First-principles data

SevenNet-l3i5 (machine-learned potential) predicts that ilmenite nickel(II) titanate (space group R-3) (-1.5% strain along the [0001] axis, no transverse cell relaxation) (remark: not the ground state) has an E_strained − E_unstrained of 1.691 meV atom⁻¹ and an applied uniaxial stress (σ > 0 for tension) of -3.494 GPa.
r2SCAN predicts that Ta5NbCd3Ag (space group Amm2) has a heat of formation of 0.16 eV atom⁻¹.
r²SCAN+rVV10 predicts that Sc4NiIr3 (space group I4/mmm) has a density of states within about 0.2 eV of the Fermi energy of 0.401 states/eV per atom.
LAK predicts that HfIrGa (space group F-43m) (on the lattice of HfIrSn) has a density of states within about 0.2 eV of the Fermi energy of 1.534 states/eV per atom and a Fermi velocity averaged over the Fermi surface of 2.324 10⁵ m/s.
BLYP predicts that CdSc3N (space group Pm-3m) has a volume of 18.4 A^3/atom.
PBEsol predicts that LaNbO4 (space group I41/a) (+0.8% biaxial strain in the (001) plane) (remark: without LO-TO splitting) has a maximum zone-center phonon frequency (no LO-TO splitting) of 787 cm⁻¹. Experimentally, unstrained LaNbO4 (monoclinic fergusonite, C2/c) has a highest zone-centre phonon of 803.4 cm⁻¹ (powder, 300 K, Raman spectroscopy).
PET-OMAD-S (machine-learned potential) gives Ir4NiSi2 (space group R-3m) (under biaxial strain of +4.5% in the (0001) plane, other dimensions fixed) a wavenumber of the lowest-lying optical phonon at the Brillouin zone centre (negative if imaginary) of 69.08 cm⁻¹.
PET-OMAD-S (machine-learned potential) predicts that ordered Ge0.25Si0.75O2 (space group C2/m) has a G_VRH of 188.7 GPa, an E_Hill of 458.7 GPa, a Poisson's ratio (Hill) of 0.215, a longitudinal wave speed cL in a polycrystal of 10.42 km s⁻¹, a transverse sound velocity vt of the polycrystalline aggregate of 6.277 km s⁻¹ and a Debye characteristic temperature from elastic data of 1024 K.
LDA predicts that L12 Ni3Sn has a heat of formation of -0.13 eV atom⁻¹. In experiments on Ni3Sn (LT, P63/mmc), the formation enthalpy is -99.6 kJ/mol (298 K, nominal composition Ni0.74Sn0.26, tin solution calorimetry).
HISS predicts that selenium disulfide (SeS2) (space group C2) has a calculated Eg of 2.75 eV.
MACE-MPA-0 (machine-learned potential) gives CuS (space group P63mc) a wavenumber of the lowest-lying optical phonon at the Brillouin zone centre (negative if imaginary) of 26.18 cm⁻¹.
HSE06 predicts that Zr2ZnIn (space group Pmmm) has a calculated Eg of 0.00 eV.
PBEsol gives Mn7S3Te4 (space group Imm2) (remark: not the ground state) a heat of formation of -0.04 eV atom⁻¹.
rMS-RPBEl gives VPdNi2Ge2 (space group P4mm) a density of states within about 0.2 eV of the Fermi energy of 0.855 states/eV per atom.
PET-OMat-S (machine-learned potential) gives V2Ir3 (space group I4/mmm) a volume of 14.4 A^3/atom.
PBEsol gives La2HfZn3In6 (space group C2/m) a longitudinal wave speed cL in a polycrystal of 3.848 km s⁻¹, a transverse sound velocity vt of the polycrystalline aggregate of 2.198 km s⁻¹ and a Debye characteristic temperature from elastic data of 257.5 K.
EAM (force field) predicts that ordered Zr0.5Ti0.5AuAl (space group C2/m) (remark: doubtful: it relaxed to a cell whose proportions differ from the given one's by over 8%) has a volume of 18.9 A^3/atom.
PBEsol gives Ca2AuCu3 (space group Cm) a bulk modulus K of 72 GPa.
PBE0-1/3+SOC gives wurtzite Si0.5Ge0.5 (space group P63mc) a calculated Eg of 1.95 eV. Experiment gives Si0.5Ge0.5 (alloy, amorphous) an optical gap of 1.43 eV (film, hydrogenated a-Si,Ge:H, about 50 at.% Ge, magnetron sputtered, Tauc plot).
PBEsol gives MgSn4Se5 (space group C2/m) a volume of 25.4 A^3/atom.
r2SCAN gives K4Pd2SO5 (space group Cm) (remark: doubtful) an average electron effective mass of 4.23 mₑ.
r²SCAN+D3(BJ) predicts that ReMo2S5Te (space group Cm) has a density of states within about 0.4 eV of the Fermi energy of 0.481 states/eV per atom and a highest phonon frequency at q = 0 for the cell used in the calculation of 412.5 cm⁻¹.
r2SCAN predicts that SrAl2S4 (space group I422) (-1.6% biaxial strain in the (110) plane) has an εs of 8.6.
PBEsol+D3(BJ) predicts that aluminum selenide (Al2Se3) (space group Cc) ((001) plane strained biaxially by +1%) has a calculated Eg of 1.90 eV. Measurements on unstrained Al2Se3 (Cc) find a band gap of 3.1 eV.
r²SCAN+SOC predicts that ordered Sc0.4In0.6N (space group Imm2) has a directional harmonic mean hole mass ⟨1/mh*⟩⁻¹ of 0.717 mₑ.
SCAN predicts that ordered CaS0.25Se0.75 (space group Cmmm) has a calculated minimum direct energy gap of 2.550 eV.
r2SCAN gives PdNiIn3 (space group P3m1) a volume of 18.8 A^3/atom.
HSE06 gives SrCu2O2 (space group I41/amd) (uniaxially strained by +1% along [001]) a calculated minimum direct energy gap of 3.182 eV. When unstrained SrCu2O2 (tetragonal, I41/amd) is measured, the band gap is 3.3 eV (direct).
PBEsol+DMFT predicts that Cr3S2 (space group I4/mmm) has a largest long-lived d-shell local moment in the paramagnetic state of 0.809 Bohr magnetons, a largest instantaneous d-shell magnetic moment of 2.145 Bohr magnetons and a QP mass enhancement of 1.675.
MACE-MPA-0 (machine-learned potential) gives ordered MnHgSe0.5Te1.5 (space group P3m1) (remark: not the ground state) a wavenumber of the lowest-lying optical phonon at the Brillouin zone centre (negative if imaginary) of 23.63 cm⁻¹.
r2SCAN gives YAgS2 (space group C2) (remark: without LO-TO splitting) a maximum zone-center phonon frequency (no LO-TO splitting) of 288 cm⁻¹.
WC gives Rb2HCl (space group P4/mmm) (remark: doubtful: it includes the strain energy of another functional's geometry) a ΔE_mix vs. Fm-3m RbCl and Fm-3m RbH of 27.34 meV atom⁻¹.